trigonal BaCoAsO6 in P312, #149 was studied in SOGGA, where its volume equals 13.2 Å³ per atom.

Within HISS, L12 Ni3Ga (remark: doubtful) is found to have a volume of 11.2 Å³ per atom.

Within r2SCAN+SOC, tetragonal Nb4Co3Ir in I4/mmm, #139 is found to have a volume of 14.5 Å³ per atom.

Within DFT-HSE06, monoclinic HgZn2CdSSe3 in Cm, #8 ((001) plane strained biaxially by -1.5%) is found to have a volume of 24.8 Å³ per atom.

Within DFT (LDA), MgCu2SiS4 in I-42m (+2.25% biaxial strain in the (001) plane) is found to have a volume of 18.0 Å³ per atom. Measurements on unstrained MgCu2SiS4 (Pmn21) find a volume of 18.83 Å³/atom (293 K, diffraction).

Within HSE03, rhombohedral NaICl2 in R-3m, #166 is found to have a volume of 32.0 Å³ per atom.

Within DFT-HSE06, Y2Mn2CoCuGe4 in C222 is found to have a volume of 17.8 Å³ per atom.

rhombohedral MgS2 in R-3m, #166 was studied in HSE03, where its volume equals 20.4 Å³ per atom.

Within DFT-PBEsol, tetragonal MgY2Al7 in P-4m2, #115 is found to have a volume of 20.1 Å³ per atom.

Within r2SCAN+D3(BJ), In2SnGeTe6 in P31m is found to have a volume of 33.2 Å³ per atom.

Within HISS, Cs2TiF4Cl2 in C2/m is found to have a volume of 27.4 Å³ per atom.

orthorhombic Na2AgF3 in Immm, #71 was studied in vdW-DF3-opt1, where its volume equals 13.2 Å³ per atom.

Ga2AsSb in P3m1 was studied in DFT-r2SCAN, where its volume equals 25.8 Å³ per atom.

Within DFT (LDA), TaAs2 in P6222 is found to have a volume of 16.2 Å³ per atom.

trigonal Hf3TaCN3 in P3m1, #156 was studied in PET-OMat-S (machine-learned potential), where its volume equals 11.6 Å³ per atom.

Within DFT (LDA), B2 ScCu in Pm-3m, #221 is found to have a volume of 15.8 Å³ per atom. Measurements on it find a volume of 17.26 Å³/atom (diffraction).